Simulation summary

With r2SCAN+rVV10, we obtain for Hf3ZrTi2Au3Cu3 [Cmm2] a formation energy of -0.3 eV/atom. Calculations on ScMn2Si2 [I4/mmm] with r2SCAN meta-GGA yield a density of states within about 0.2 eV of the Fermi level of 0.539 states/eV per atom, a spin polarisation near the Fermi level of -21.80 % and a largest spin moment on one atom of 2.360 μB. With SevenNet-0 (machine-learned potential), we obtain for monoclinic Al3GaS4Se2 [Cm] a lowest optical phonon at the zone centre (negative if imaginary) of 58.30 cm⁻¹. Calculations on tetragonal SrNiAlGe2 (strontium nickel aluminum germanide) [I4mm] with MACE-MPA-0 (machine-learned potential) yield a formation energy of -0.5 eV/atom. With optB88-vdW, we obtain for rhombohedral CsNa2InCl6 (cesium sodium indium chloride) [R3] (remark: doubtful) a hole mass (harmonic mean over directions) of 3.738 m_e. Calculations on monoclinic InAl3As2SbP [Pm] with HISS (remark: doubtful) yield an electron effective mass of 0.21 m_e. Calculations on monoclinic CuNbO3 (copper niobium oxide) [C2/m] with r2SCAN+D3(BJ)-ATM yield a volume of 13 Å³/atom. When it is measured, the volume is 13.54 Å³/atom (diffraction). Calculations on triclinic BeCdGeS3O [P1] (+1% biaxial strain in the (010) plane) with r2SCAN meta-GGA (remark: without LO-TO splitting) yield a highest zone-center phonon of 792 cm-1. Calculations on tetragonal SrC2 [I4/mmm] (+1.2% biaxial strain in the (110) plane) with GLLB-SC yield a calculated smallest direct gap of 4.505 eV. With optB86b-vdW, we obtain for monoclinic intermetallic Au4AgIn [C2/m] (-1.6% uniaxial strain along [001]) a density of states within about 0.2 eV of the Fermi level of 0.301 states/eV per atom. With HSE12+SOC, we obtain for orthorhombic NbZrTi2N4 (niobium zirconium titanium nitride) [Pmm2] a calculated band gap of 0.0 eV. With SCAN, we obtain for CaIn2Ge2 [P-3m1] a formation energy of -0.3 eV/atom.